Computed values

## Fe4Co in I4/mmm, no. 139
OFR2 results
V/N: 11.1 Å3/atom

## triclinic Ag2Mo2O7
r2SCAN results
V/N: 13.3 Å3/atom
expt.: volume = 13.36 Å³/atom (diffraction)

## Hf4CuN2 in P63/mmc
r2SCAN results
V/N: 15.1 Å3/atom

## CoMoSeO6 in P21, no. 4
r2SCAN+U+rVV10 results
V/N: 12.2 Å3/atom

## Ba23Sr8PdO32 in P4/mmm, no. 123
r2SCAN0 results
V/N: 19.8 Å3/atom

## Y6RhAg5 in Cmmm, no. 65
r2SCAN results
V/N: 23.1 Å3/atom

## Li3NbO4 in I-43m
HSE06 results
V/N: 9.2 Å3/atom
expt.: volume = 9.30 Å³/atom (295 K, diffraction)

## Cs8K8Pb15RhCl48 in P-1, no. 2
r2SCAN+rVV10 results
V/N: 32.1 Å3/atom

## HfIr2 in Cmmm, no. 65
PBEsol results
V/N: 15.7 Å3/atom

## Mg in Fm-3m, no spin
r2SCAN results
V/N: 22.7 Å3/atom
expt.: Mg (P63/mmc): volume = 23.79 Å³/atom (diffraction)

## HfAl4C4 in P-3m1, no. 164
LDA results
V/N: 11.3 Å3/atom

## Ag16Mg7SbO32 in I-4
r2SCAN results
V/N: 11.5 Å3/atom

## BiAs in R3m, no. 160
r2SCAN+D4 results
V/N: 28.0 Å3/atom

## HfTa3C4 in Cmmm
r2SCAN results
V/N: 11.4 Å3/atom

## Zn8Se7S in F-43m, no. 216
HSE06 results
V/N: 22.7 Å3/atom

## CsCl-type PdBe
LDA results
V/N: 10.7 Å3/atom
expt.: volume = 11.13 Å³/atom (diffraction)

## Ba24Zr5RuO36 in P-3, no. 147
r2SCAN results
V/N: 18.2 Å3/atom

## InGe26Te27 in Fm-3m, no. 225, spin-unpolarized
HSEsol results
V/N: 26.0 Å3/atom

## CaCu2Ga3 in P6/mmm, no. 191
r2SCAN results
V/N: 16.5 Å3/atom

## Y3Sb2Te in Immm, no. 71
r2SCAN+rVV10 results
V/N: 29.4 Å3/atom

## BaAg3Si in P4/nmm
r2SCAN results
V/N: 23.2 Å3/atom

## Gd6NiTe2 in P-62m
r2SCAN results
V/N: 27.5 Å3/atom

## ZrF4 in I4/mmm, no. 139
r2SCAN+rVV10 results
V/N: 13.2 Å3/atom
expt.: ZrF4 (P42/m): volume = 12.04 Å³/atom (293 K, diffraction)

## Sc16Mo7SeO48 in Fmmm, no. 69
r2SCANh results
V/N: 11.5 Å3/atom

## Pb3O4 in Pbam, no. 55
r2SCAN results
V/N: 17.0 Å3/atom
expt.: Pb3O4 (P42/mbc): volume = 18.20 Å³/atom (293 K, diffraction)

## Hf5Si4C in P41212, no. 92, spin-unpolarized
r2SCAN results
V/N: 17.1 Å3/atom

## AgPd5S8 in F-43m, no. 216
r2SCAN results
V/N: 18.6 Å3/atom

## LaMgAg in P-62m
r2SCAN results
V/N: 26.3 Å3/atom

## Au8Sc7NbS16 in C2/m, no. 12
r2SCANh results
V/N: 22.6 Å3/atom

## Pd2Au3In3 in P-62m, no. 189
r2SCAN+rVV10 results
V/N: 18.1 Å3/atom

## Pd15AuSb4 in P4/mmm, no. 123
r2SCAN results
V/N: 16.1 Å3/atom

## SiF4 in I-43m, no. 217
rev-vdW-DF2 results
V/N: 16.1 Å3/atom
expt.: volume = 15.83 Å³/atom (diffraction)